{"formula": "SrCaGa2Si2", "sg": "P63/mmc, No. 194", "xc": "r²SCAN", "volume [Å³/atom]": 23}
{"formula": "Ti2Fe3Ir", "sg": "P63/mmc, No. 194", "xc": "r²SCAN", "volume [Å³/atom]": 14}
{"formula": "La2IrAgAl", "sg": "P21/m, No. 11", "xc": "r²SCAN", "volume [Å³/atom]": 25}
{"formula": "Ba6Bi2IBr3", "sg": "C2/m", "xc": "r2SCAN+rVV10", "volume [Å³/atom]": 40}
{"formula": "FrPaB2O6", "sg": "Pmn21, No. 31", "xc": "r²SCAN", "volume [Å³/atom]": 18}
{"formula": "Na3Li3In2F12", "sg": "Ia-3d", "experiment": "volume = 12.78 Å³/atom (diffraction)", "xc": "r²SCAN", "volume [Å³/atom]": 12}
{"formula": "CsLi3(NO3)4", "sg": "R32, No. 155", "xc": "r²SCAN", "volume [Å³/atom]": 12}
{"formula": "Ba6Pd2PtAu", "sg": "R3, No. 146", "xc": "r²SCAN", "volume [Å³/atom]": 41}
{"formula": "K2PaI8", "sg": "C2/m, No. 12", "xc": "r2SCAN+rVV10", "volume [Å³/atom]": 49}
{"formula": "Rh2AgZn3", "sg": "Cmmm, No. 65", "xc": "r²SCAN", "volume [Å³/atom]": 14}
{"formula": "Mg8Cu2Au", "sg": "C2/m, No. 12", "xc": "r²SCAN", "volume [Å³/atom]": 19}
{"formula": "Tl2CeGeS4", "sg": "P2/m", "xc": "r2SCAN+rVV10", "volume [Å³/atom]": 25}
{"formula": "Sc2RhPt9", "sg": "P4/mmm, No. 123", "xc": "r²SCAN", "volume [Å³/atom]": 16}
{"formula": "La2Rh6P", "sg": "Fm-3m, No. 225", "xc": "r²SCAN", "volume [Å³/atom]": 17}
{"formula": "NiAsP", "sg": "Pmn21, No. 31", "xc": "r²SCAN", "volume [Å³/atom]": 15}
{"formula": "RbLiFe2I8", "sg": "P-3, No. 147", "xc": "r2SCAN+U+rVV10", "volume [Å³/atom]": 38}